Computed values

Y6InGaN8 (space group C2/m), +1.6% uniaxial strain along [010] by LDA -> directional harmonic mean hole mass ⟨1/m$_h$*⟩⁻¹ 0.557 m0, total energy per atom referenced to zero strain 2.311 meV per atom, σ (uniaxial, tension positive) 3.532 GPa
cubic ScF$_3$ by PBE0 -> computed energy band gap 9.4 eV
scheelite-type ZrGeO$_4$ by PET-OMat-S (machine-learned potential) -> mean atomic volume 11 A^3/atom; vs observed: volume = 10.41 Å³/atom (diffraction)
PdAuSn8 (space group C222) by GGA-PBEsol -> formation energy -0.2 eV atom⁻¹
MgSiSb2 (space group Pna21) by PET-OMat-S (machine-learned potential) -> mean atomic volume 31 A^3/atom
CuAlC$_2$O$_6$ (space group R-3) by GGA-PBEsol -> softest optical mode frequency at q = 0 (negative if unstable) 96.21 cm-1
Y$_2$GeSiO$_7$ (space group Cm), +2% uniaxial strain along [001], other dimensions held by r²SCAN -> computed energy band gap 5.1 eV
Co$_2$AgAu (space group P-6m2), +2.25% uniaxial strain along [1-100] by MACE-MPA-0 (machine-learned potential) -> total energy per atom referenced to zero strain 3.048 meV per atom, σ (uniaxial, tension positive) 2.912 GPa